First-principles data

ordered Mg$_{0.5}$Cd$_{2.5}$As$_2$ [P-42m, tetragonal] / PET-OMAD-S (machine-learned potential) / formation energy 0.0 eV per atom
SiGe [Cm] / GFN1-xTB (tight binding) / computed smallest direct gap 0.626 eV
ordered Hf$_{0.5}$Ti$_{0.5}$Si [Pmc2$_1$, orthorhombic] / GGA-PBE / density of states within about 0.2 eV of the Fermi level 0.267 states/eV per atom
indium yttrium aluminum nitride (In$_2$YAlN$_4$) [P3m1, trigonal], +2.25% biaxial strain in the (0001) plane, other dimensions held / GGA-PBE / energy relative to the unstrained cell 12.51 meV/atom / mean in-plane stress, positive in tension 5.851 GPa
bismuth telluride (Bi$_2$Te$_3$), freestanding sheet / SevenNet-l3i5 (machine-learned potential) / lowest optical phonon at the zone centre (negative if imaginary) 29.29 cm⁻¹
BaCoWSnO$_6$ [F-43m, cubic] / SevenNet-l3i5 (machine-learned potential) / lowest optical phonon at the zone centre (negative if imaginary) -132.2 cm⁻¹
YSiGeNbS$_8$ [I-4m2, tetragonal], -1% biaxial strain in the (001) plane / LDA / strain normal to the (001) plane 0.544 %
niobium nitride (Nb$_5$N$_6$) [P6$_3$/mcm, hexagonal], -1.5% biaxial strain in the (10-10) plane / GGA-PBE / volume 11 Å³ per atom [observed: unstrained Nb5N6 (P63/mcm): volume 11.02 Å³/atom (diffraction)]
molybdenum telluride (MoTe$_2$), freestanding sheet / MS2 / ionization potential 5.0 eV
ordered TaWGe$_{1.5}$Si$_{2.5}$ [Pm, monoclinic], +2.4% uniaxial strain along [001] / BLYP / density of states within about 0.4 eV of the Fermi level 0.272 states/eV per atom
tetragonal γ-LiAlO$_2$ / MACE-MPA-0 (machine-learned potential) / volume 11 Å³ per atom [observed: volume 10.43 Å³/atom (345 K, diffraction)]
lead iron niobium oxide (Pb$_2$FeNbO$_6$) [P4/mmm, tetragonal] / GGA-PBEsol / density 8.852 g/cm³ / mean distance to the nearest neighbour 2.105 Å / lattice constant a 3.951 Å / lattice constant c 7.920 Å / mean distance from the Pb site to its 12 nearest neighbours 2.804 Å [observed: PbNb0.5Fe0.5O3 (alloy, rhombohedral perovskite, R3m): density 8.47 g/cm³ (ceramic, 298 K, X-ray density, X-ray diffraction)]
GaAlO3 [R3c] / RPBE (remark: doubtful: it includes the strain energy of another functional's geometry) / formation energy -2.2 eV per atom
yttrium scandium nitride (YSc$_2$N$_3$) [P-3m1, trigonal] / GGA-PBE / volume 13 Å³ per atom
zinc-blende AlP [F-43m] / PET-OMAD-S+D3(BJ) (machine-learned potential) / bulk modulus 88 GPa [observed: bulk modulus 95 GPa]
manganese tantalum oxide (MnTa$_2$O$_6$) [P4$_2$/mnm, tetragonal], on the lattice of MgTa2O6 / GGA-PBEsol (remark: doubtful) / mean electron effective mass 0.88 electron masses
SnSb$_2$Se$_2$Te$_2$, freestanding sheet, +0.8% uniaxial strain along a shortest lattice vector / PET-OMAD-S (machine-learned potential) / energy relative to the unstrained cell 0.206 meV/atom / uniaxial stress, positive in tension 0.398 N/m
tungsten oxide (WO$_3$) [P2$_1$/c, monoclinic] / GGA-PBEsol (remark: doubtful) / hole mass (harmonic mean over directions) 2.246 m_e
Rb$_3$Cl$_2$I [P-6m2, hexagonal] / optB88-vdW / computed smallest direct gap 3.327 eV
tantalum niobium nitride (Ta$_2$NbN$_3$) [P3, trigonal], -0.8% uniaxial strain along [11-20] / r²SCAN / energy relative to the unstrained cell 1.138 meV/atom / uniaxial stress, positive in tension -3.571 GPa
ordered Ge$_{0.25}$Si$_{0.75}$O$_2$ [R3m, rhombohedral] / HSE06@PBE / computed band gap 6.8 eV
Nb$_3$W$_3$Co$_6$Ag intermetallic [Cm, monoclinic], +6.75% shear strain between [010] and [001] / r²SCAN / mean distance to the nearest neighbour 2.456 Å / shortest distance from Co to its first shell of neighbours 2.361 Å / longest distance from Co to its first shell of neighbours 3.214 Å
CsCl-type TaW / PET-OMat-S (machine-learned potential) / formation energy -0.1 eV per atom
InGa3As2Sb2 [P3m1], +1.6% biaxial strain in the (0001) plane / GGA-PBE / lattice constant a 4.360 Å / lattice constant c 14.15 Å / density 5.114 g/cm³ / mean distance to the nearest neighbour 2.617 Å / shortest distance from Ga to its first shell of neighbours 2.516 Å / longest distance from Ga to its first shell of neighbours 2.707 Å
gallium scandium aluminum oxide (Ga$_2$ScAlO$_6$) [R-3, rhombohedral] / GGA-PBEsol / formation energy -2.6 eV per atom
MoGeSi [I4mm, tetragonal], +1.5% biaxial strain in the (001) plane / GGA-PBEsol / strain normal to the (001) plane -0.595 %
niobium titanium oxide (NbTi$_3$O$_8$) [C2/m, monoclinic], +0.75% biaxial strain in the (001) plane / PET-OMat-S (machine-learned potential) / volume 11 Å³ per atom
Ca2Zn3O5 [R3m] / MACE-MPA-0 (machine-learned potential) / bulk modulus 94 GPa
hcp Hf / PET-MAD-S 1.6 (machine-learned potential) / volume 23 Å³ per atom [observed: volume 22.38 Å³/atom (diffraction)]
GeSi7 [P-43m], -2% uniaxial strain along [111] / Tersoff (force field) / energy relative to the unstrained cell 4.290 meV/atom / uniaxial stress, positive in tension -3.371 GPa
spinel MnRh$_2$O$_4$ / GGA-PBE / mean electron effective mass 0.66 electron masses
VBrCl [Cm, monoclinic] / PBE+D3(BJ) / lattice constant a 6.046 Å / lattice constant b 3.676 Å / lattice constant c 6.009 Å / density 4.137 g/cm³ / mean distance to the nearest neighbour 2.510 Å / β of the conventional cell 91.81 °